Computed values

Cu [Fm-3m] by WC -> cell volume per atom 11.3 A^3/atom; vs experimental value: volume 11.49 Å³/atom (180 K, diffraction)
ScTiN2 [Pmmn], -2% uniaxial strain along [010] by PET-MAD-S 1.6 (machine-learned potential) -> cell volume per atom 10.2 A^3/atom
CaCdPF [P4/nmm] by optB88-vdW -> cell volume per atom 18.6 A^3/atom
Co2PtNiSi4 [Pm], -1% biaxial strain in the (001) plane by PET-OMat-S (machine-learned potential) -> cell volume per atom 12.6 A^3/atom
NaZnP [P4/nmm], +1.5% uniaxial strain along [001] by DFT (PBEsol) -> cell volume per atom 18.5 A^3/atom
GaBNP [P-6m2] by rev-vdW-DF2 -> cell volume per atom 15.2 A^3/atom
Sn2GeSiO8 [Pm] by DFT (PBE) -> cell volume per atom 10.7 A^3/atom
MgZnSn2O6 [R3], -2% biaxial strain in the (0001) plane by PBE+D3 -> cell volume per atom 11.5 A^3/atom
In5GaAs6 [P3m1] by PET-OMat-S (machine-learned potential) -> cell volume per atom 28.7 A^3/atom
Pb3TiZr2O9 [Cmmm], at 3 GPa by PET-OMAD-S (machine-learned potential) -> cell volume per atom 13.3 A^3/atom
ordered HgS0.6Se0.4 [R3m] by MACE-MPA-0 (machine-learned potential) -> cell volume per atom 28.7 A^3/atom
PtSi [P63mc] by DFT (PBE) -> cell volume per atom 19.5 A^3/atom; vs experimental value: PtSi (Pnma): volume 14.95 Å³/atom (diffraction)